DFT results

compound & space group & case & method & remark & maximum zone-center phonon frequency (no LO-TO splitting) [cm^-1] & measured \\
\hline
cotunnite (PbCl2) & Pnma & +1.2% biaxial strain in the (010) plane & GGA-PBEsol & without LO-TO splitting & 219 & - \\
ordered FeSn0.25Ge1.75 & Amm2 & - & SevenNet-l3i5 (machine-learned potential) & without LO-TO splitting & 258 & - \\
magnesium germanium nitride & P3m1 & - & PBE+D3(BJ) & without LO-TO splitting & 809 & - \\
aluminium phosphide & - & sheet & PW91 & without LO-TO splitting & 526 & - \\
MoSe2 & - & sheet, +2.4% uniaxial strain in its plane, at right angles to a shortest lattice vector & GGA-PBEsol & without LO-TO splitting & 353 & - \\
2H-copper(I) aluminate & - & uniaxial strain ∥ [0001]: -4.5% & GGA-PBEsol & without LO-TO splitting & 886 & unstrained CuAlO2 (delafossite, R-3m): highest zone-centre phonon = 767 cm⁻¹ (powder, Raman spectroscopy) \\
NiB & P63/mmc & +3% biaxial strain in the (0001) plane & r2SCAN meta-GGA & without LO-TO splitting & 1160 & - \\
cubic argentous oxide & - & (001) biaxial strain, ε = +0.8% & DFT-LDA & without LO-TO splitting & 601 & unstrained Ag2O (Pn-3m): highest zone-centre phonon = 540 cm⁻¹ (powder, 300 K, far-infrared absorption) \\
gallium monosulfide & P-6m2 & in the GaSe lattice & PBE+D3(BJ) & without LO-TO splitting & 323 & unstrained GaS (β, P63/mmc): highest zone-centre phonon = 357.6 cm⁻¹ (298 K, A1g mode, Raman) \\
ZrSSe & P3m1 & -1.2% uniaxial strain along [11-20] & optB88-vdW & without LO-TO splitting & 310 & - \\
alpha-titanium & P63/mmc & - & SevenNet-0 (machine-learned potential) & without LO-TO splitting & 82 & - \\
MoHf4W3Si8 & Pm & - & MACE-MPA-0 (machine-learned potential) & doubtful: it relaxed to a cell whose proportions differ from the given one's by over 8%; without LO-TO splitting & 445 & - \\
TlPbI3 & Pm-3m & at 6 GPa & MS2 & without LO-TO splitting & 156 & - \\
rock-salt carborundum & Fm-3m & (001) biaxial strain, ε = +2% & non-SCC DFTB (tight binding) & without LO-TO splitting & 888 & unstrained SiC (3C (zinc blende), F-43m): highest zone-centre phonon = 797.5 cm⁻¹ (292 K, FTIR reflectance) \\
NbSSe & - & sheet & GFN1-xTB (tight binding) & without LO-TO splitting & 327 & - \\
In2Bi2As3Br3 & - & sheet & rVV10 & without LO-TO splitting & 211 & - \\
CuKH3 & I4/mcm & uniaxial strain ∥ [110]: -2.4% & r2SCAN meta-GGA & doubtful: the cells may differ in a second way, such as a distortion that only some of them made, so their differences needn't come from the stated change; without LO-TO splitting & 1652 & - \\
cubic strontium titanium oxide & Pm-3m & strained +1.5% in shear between [110] and [001] & GGA-PBEsol & without LO-TO splitting & 540 & unstrained SrTiO3 (cubic perovskite, Pm-3m): highest zone-centre phonon = 546 cm⁻¹ (earlier experimental reports) \\
Al2Mg & Fd-3m & +1.5% biaxial strain parallel to (001), zero out-of-plane strain & GGA-PBEsol & without LO-TO splitting & 419 & - \\
rhombohedral elemental bismuth & - & (0001) biaxial strain, ε = -1.5% & PET-OMat-S (machine-learned potential) & without LO-TO splitting & 97 & unstrained Bi (rhombohedral, R-3m): highest zone-centre phonon = 90 cm⁻¹ (single crystal, 300 K, Raman scattering) \\
Co3TeO6 & R3 & - & PET-OMat-S (machine-learned potential) & not the ground state; without LO-TO splitting & 621 & - \\
Zr2SrCaO6 & Pmm2 & - & MACE-MPA-0 (machine-learned potential) & without LO-TO splitting & 752 & - \\
TiRe3S4Te4 & R3m & - & PET-MAD-S 1.6 (machine-learned potential) & without LO-TO splitting & 407 & - \\
NaTlCl2 & R-3m & in the KNaCl2 lattice & PET-OMAD-S (machine-learned potential) & without LO-TO splitting & 170 & - \\